DFT results

r2SCAN+rVV10 gives NeHg$_{2}$Cl$_{4}$ (space group I-4) an energy of formation of -0.64 eV/atom. When V2O5 (Pmmn) is measured, the band gap is 2.17 eV. r2SCAN+U gives alpha-V$_{2}$O$_{5}$ (space group Pmmn) a computed band gap of 2.31 eV. r2SCAN+rVV10 predicts that KLiSnTe$_{2}$ (space group Pnma) has a net moment of 0.00 μB/atom. r²SCAN predicts that CsCuH2 (space group Fd-3m) has a density of 5.08 g/cm³, an energy above competing phases of 48 meV/atom and a cohesive energy of 2.43 eV/atom. HSE predicts that CaBe(CO$_{3}$)$_{2}$ (space group C222$_{1}$) has a computed least direct gap of 7.31 eV and a density of 2.05 g/cm³. r2SCAN+rVV10 gives Tl$_{2}$HgI$_{4}$ (space group P2$_{1}$/c) a density of 6.41 g/cm³, an energy above competing phases of 42 meV/atom and a cohesive energy of 2.14 eV/atom. r²SCAN gives MgAgAs-type LuAuSn a bulk modulus of 96 GPa. a Pourbaix diagram (r2SCAN, with tabulated energies of ions and oxides) gives Bi2O2Te (space group I4/mmm) a largest share of its atoms other than O and H that dissolve or leave as gas at pH 1 from −0.7 to 0.7 V of 100 %, a volume of the solids with oxygen that it turns into where it is least stable at pH 1 from −0.7 to 0.7 V, over its own of 0.0 and a largest driving force to decompose in water at pH 1 from −0.7 to 0.7 V of 0.99 eV per atom. r²SCAN predicts that NpTi$_{2}$O$_{6}$ (space group C2/m) has an energy of formation of -3.44 eV/atom. r²SCAN gives La$_{2}$SnOS$_{4}$ (space group Pbam) a net moment of 0.00 μB/atom. r2SCAN+U predicts that Cs$_{4}$Mn$_{2}$F$_{11}$ (space group I4mm) has an energy of formation of -2.96 eV/atom. r2SCAN+U+V (U and V by linear response) predicts that LuVO3 (space group Pnma) (element: V) has a largest moment of an atom by r2SCAN+U+V of 1.56 μB. GGA-PBE predicts that NiFeP$_{2}$S$_{2}$ (space group P2$_{1}$) has a density of 4.92 g/cm³, an energy above competing phases of -22 meV/atom and a cohesive energy of 4.28 eV/atom. r2SCAN+U predicts that Ag$_{3}$FeSc$_{3}$RhO$_{9}$ (space group Pmm2) has a density of 5.76 g/cm³ and an energy above competing phases of 31 meV/atom. r²SCAN predicts that Mn$_{2}$Co$_{4}$AlSi (space group P4/mmm) has a density of 7.50 g/cm³, an energy above competing phases of -14 meV/atom, a cohesive energy of 4.64 eV/atom and a states at Fermi level of 0.37 per eV per atom. r2SCAN+rVV10 predicts that Cs$_{3}$Ru$_{2}$I$_{9}$ (space group R3m) has a net moment of 0.00 μB/atom. GGA-PBE predicts that GdTa$_{3}$O$_{9}$ (space group P321) has a largest atomic moment of 6.81 μB, a magnetisation of 0.45 T and a lead of parallel spins over the best other order of 0.0 meV per magnetic atom. r²SCAN predicts that Cs$_{3}$SrAlSn$_{3}$ (space group Cmc2$_{1}$) has an energy of formation of -0.35 eV/atom. GGA-PBE gives γ-SrRh$_{2}$As$_{2}$ a net moment of 0.00 μB/atom. r2SCAN+rVV10 predicts that MnThTe$_{3}$ (space group Cmcm) has a volume of 29.5 Å³/atom. HSE gives thallium tin triiodide (TlSnI3) (space group Cmcm, #63) a computed least direct gap of 2.29 eV. r²SCAN gives half-Heusler TaCoSn (space group F-43m) a bulk modulus of 180 GPa. r2SCAN+U gives K$_{2}$NiO$_{3}$ (space group Pnma) a volume of 14.1 Å³/atom. at 2090 nm, r2SCAN carried to HSE06's gap by Miller's rule predicts that K$_{2}$BaI$_{4}$ (space group I-42d) (wavelength: 2090) has a largest phase-matched effective d at 2090 nm of 1.05 pm/V, a phase-matched d²/n³ at 2090 nm of 0.18 pm²/V², a powder's d at 2090 nm of 1.00 pm/V and a largest d for like polarisations at 2090 nm of 1.36 pm/V. HSE predicts that Th$_{3}$Ni$_{2}$PtP$_{4}$ (space group I-42d) has a computed least direct gap of 1.52 eV. r2SCAN linear response predicts that KNiCoF$_{6}$ (space group P2/m) has a magnon bandwidth by linear response of 128 meV, a Curie-Weiss temperature by linear response of -384 K and a magnon speed by linear response of 30.0 km/s. r²SCAN gives Ni$_{4}$BeSi (space group P4/mmm) a net moment of 0.00 μB/atom. r²SCAN predicts that LiLaIrIn$_{4}$ (space group P4/mmm) has a computed band gap of 0.00 eV. r2SCAN+U+V gives SrOs$_{2}$O$_{6}$ (space group R32) (element: Os) a mean U by linear response in r2SCAN of 4.49 eV and a mean V to the ligands by linear response in r2SCAN of 1.37 eV. r²SCAN predicts that NaLuW$_{2}$O$_{8}$ (space group I-4m2) has a volume of 14.2 Å³/atom. r2SCAN+U predicts that KWF$_{6}$ (space group Immm) (remark: the magnetic order is undecided) has a net moment of 0.12 μB/atom. r2SCAN+rVV10 gives TlSnSbO6 (space group P42nm) a volume of 12.6 Å³/atom.